Compound & Symmetry & System & experiment & Theory & Remark & Result \\
\hline
NbPt6Ga & Fm-3m & - & - & r2SCAN & - & G 97 GPa; elastic modulus 259 GPa \\
orthorhombic NdScO$_{3}$ & Pnma & (121) slab & - & r2SCAN & 4f levels left out & E$_{vac}$ − E$_{VBM}$ 6.20 eV \\
SrV3O7 & Pmmn & - & - & r²SCANh & - & largest site-resolved magnetic moment 0.70 μB; magnetisation μ$_{0M}$ 0.00 T; energy gain of the FM state over the most stable alternative spin configuration -6 meV per magnetic atom \\
monoclinic LaAsP$_{4}$ & P2$_{1}$/m & - & - & G0W0 from r²SCAN (with r²SCAN's spin-orbit coupling added) & - & calculated lowest direct G₀W₀ quasiparticle gap including SOC 1.50 eV; calculated energy difference between the lowest direct and fundamental quasiparticle gaps (G₀W₀ including spin–orbit coupling) 0.84 eV \\
CaCu5-type YCu$_{5}$ & P6/mmm & - & volume = 14.76 Å³/atom (diffraction) & r2SCAN & - & cell volume per atom 14.5 Å^3/atom \\
Mg2VO4 & I41/amd & - & - & r²SCANh & - & calculated band gap 1.56 eV \\
Ti6PtIn & Pm-3 & - & - & r²SCAN+DMFT at 600 K with a fixed double counting & - & proportion of states on the magnetic ions at the poorer edge of the DMFT band gap, defined as 0 if the gap is absent or set by a broad band 0.00 % \\
monoclinic Ti$_{2}$VO$_{4}$ & C2/c & start: HSE06 & - & spin-polarised G0W0 from HSE06 & - & onset of empty d states above E$_{C}$ in HSE06-based G0W0 0.00 eV \\
orthorhombic Hf$_{2}$ZrN$_{4}$ & Cmcm & - & - & r²SCAN+rVV10 & - & K$_{0}$ 251 GPa \\
Mg2ZnS3 & Cc & (33-1) surface & - & r2SCAN & - & specific surface energy 0.63 J/m² \\
hexagonal Ba$_{4}$OF$_{6}$ & P6$_{3}$mc & - & - & HSE06 & - & calculated band gap 5.33 eV \\
orthorhombic PbMnO(BO$_{3}$) & Pnma & - & - & r²SCAN+U & - & D$_{calc}$ 6.40 g/cm3; formation energy ΔE$_{cp}$ relative to the most competing phases -29 meV atom⁻¹ \\
rhombohedral Ca$_{5}$Y$_{3}$Se$_{8}$ & R-3m & - & - & r2SCAN & - & cell volume per atom 25.0 Å^3/atom \\
TiCu2P & I41/amd & (112) surface & - & r2SCAN & - & specific surface energy 1.48 J/m² \\
L12 Cu3Au & Pm-3m & (221) surface & - & r2SCAN & - & specific surface energy 1.48 J/m² \\
tetragonal LiBeAs & P4/nmm & - & volume = 14.57 Å³/atom (diffraction) & r²SCAN+rVV10 & - & cell volume per atom 14.3 Å^3/atom \\
trigonal TeSe & P3$_{1}$21 & (11-20) slab & - & r²SCAN+rVV10 & - & specific surface energy 0.25 J/m² \\
monoclinic YAu$_{3}$Ga$_{2}$ & C2/m & - & - & r2SCAN & - & E$_{form}$ -0.58 eV atom⁻¹ \\
HgBeSe2 & I-42d & - & - & r²SCAN+rVV10 & - & G 29 GPa; elastic modulus 76 GPa \\
orthorhombic Ni$_{3}$O$_{4}$ & Cmmm & - & - & r²SCAN+U & - & net magnetic moment μ 0.00 Bohr magnetons per atom \\
Sr2FeN2 & P-1 & - & - & r2SCAN & - & G 33 GPa; elastic modulus 87 GPa \\
cubic Li$_{2}$CuSb & F-43m & (111) slab & - & r²SCAN+rVV10 & may be polar & specific surface energy 0.74 J/m² \\
Ca3LaCr2Ti2O12 & P1 & - & - & r²SCAN+U & - & net magnetic moment μ 0.00 Bohr magnetons per atom \\
monoclinic CaPrNi$_{2}$O$_{6}$ & P2$_{1}$/m & (100) slab & - & r2SCAN & - & specific surface energy 1.40 J/m² \\